Calculations on MoW3Ir2Cu2 in C222 with PBEsol yield a polycrystalline longitudinal sound velocity of 4.899 km s⁻¹, a polycrystalline transverse sound velocity of 2.236 km s⁻¹ and a Debye temperature (elastic) of 310.2 K. With PET-OMat-S (machine-learned potential), we obtain for Nb2NiRh3Al6 in I4mm a polycrystalline transverse sound velocity of 3.332 km s⁻¹ and a Debye temperature (elastic) of 455.1 K. With HSE06, we obtain for Cd₄HgSeTe₄ in I-4, no. 82 (+2.4% uniaxial deformation along [110]) a lowest optical-branch frequency at the BZ center (negative for an imaginary mode) of 34.64 cm-1. Calculations on InGa₅As₆ in P3m1, no. 156 with revPBE0 yield a theoretical lowest direct band-gap energy E_dir of 1.454 eV. With PET-OMAD-S (machine-learned potential), we obtain for LaPt₃B in P4mm, no. 99 a second-order elastic constant C44 of 48.53 GPa, a Poisson's ratio (Voigt–Reuss–Hill average) of 0.367, a polycrystalline longitudinal sound velocity of 3.993 km s⁻¹, a polycrystalline transverse sound velocity of 1.829 km s⁻¹ and a Debye temperature (elastic) of 241.1 K. With r2SCAN+SOC, we obtain for LaAgZnGa₂ in F222, no. 22 a mean density of states in a window of roughly ±0.4 eV centred on EF of 0.384 states/eV per atom. With PET-MAD-S 1.6 (machine-learned potential), we obtain for lanthanum zirconium oxide in C2/m, no. 12 a cell volume per atom of 18.1 Å3/atom. As measured, La2Zr2O7 (Fd-3m) has a volume of 14.35 Å³/atom (diffraction). Calculations on Pd₂AuZn₃ in P4/mmm, no. 123 with HSE06 yield a cell volume per atom of 14.8 Å3/atom. With HSE06, we obtain for AgTlSe2 in R-3m (+1.2% biaxial strain in the (11-20) plane) a mean density of states in a window of roughly ±0.2 eV centred on EF of 0.409 states/eV per atom, an average Fermi velocity of 4.911 10⁵ m/s, a strain energy of 1.360 meV atom⁻¹ and an average in-plane stress (tensile positive) of 0.828 GPa. With SOGGA, we obtain for Sr₂Hf₃O₈ in C2/m, no. 12 a theoretical bandgap energy of 4.23 eV. With HSE06, we obtain for BiAgSeS in P3m1, no. 156 a theoretical bandgap energy of 0.89 eV. With HISS, we obtain for SrZnTeO₅ in C2/c, no. 15 a cell volume per atom of 13.4 Å3/atom.